Compound  Symmetry  System  Theory  Remark  Result  measured
CsGaPH  P3m1  -  SOGGA11-X  -  volume 23.6 Å³/atom  -
CdCuVO4  Cm  -  DFT (PBEsol)  doubtful  formation energy -1.45 eV/atom  -
Al5C3N  No. 186  biaxial ε∥ = -1.5%, (10-10) plane  DFT (r2SCAN)  without LO-TO splitting  highest zone-center phonon frequency 929 cm-1  unstrained Al5C3N (P63mc): highest zone-centre phonon = 855 cm⁻¹ (powder, Raman backscattering)
ordered Ta2.5Nb0.5Si2  No. 83  -  DFT (PBEsol)  -  volume 15.5 Å³/atom  -
Ca4Ga6O13  No. 217  -  TM  -  mean electron effective mass 0.40 m_e  -
Sc6SbAs3Se2  No. 5  -  r²SCAN+SOC  -  formation energy -1.64 eV/atom  -
WMoRhRu  No. 47  -  MACE-MPA-0 (machine-learned potential)  -  bulk modulus 300 GPa  -
ordered CdS0.5Se0.5  No. 141  biaxial ε∥ = -0.75%, (001) plane  DFT (LDA)  -  calculated band gap 0.00 eV  -
GeSi7  P-4m2  -1.5% uniaxial strain along [001]  WC  -  volume 20.3 Å³/atom  -
Na2CdSiSe2Te2  No. 5  -  DFT (PBEsol)  -  formation energy -0.58 eV/atom  -
InGaBP3  No. 186  biaxial ε∥ = -3%, (0001) plane  GAM  -  calculated band gap 0.28 eV  -
Ti6P  P-31m  -  PET-OMAD-S (machine-learned potential)  -  bulk modulus 108 GPa  -
cadmium diarsenide (CdAs2)  No. 98  ε_[001] = -0.8%, uniaxial  hybrid DFT (HSE06)  -  mean transverse strain 0.290 %  -
Lu2N  No. 166  -  r²SCAN+SOC  -  volume 18.4 Å³/atom  -
Te2Se  No. 186  under an applied pressure of 3 GPa  CHGNet 0.3.0+D3(BJ) (machine-learned potential)  -  lowest optical phonon at the zone centre (negative if imaginary) -36.26 cm⁻¹  -
In4AlPSb4  R3m  on the lattice of Ga4AlPSb4  BLYP  -  density of states within about 0.2 eV of the Fermi level 0.030 states/eV per atom  -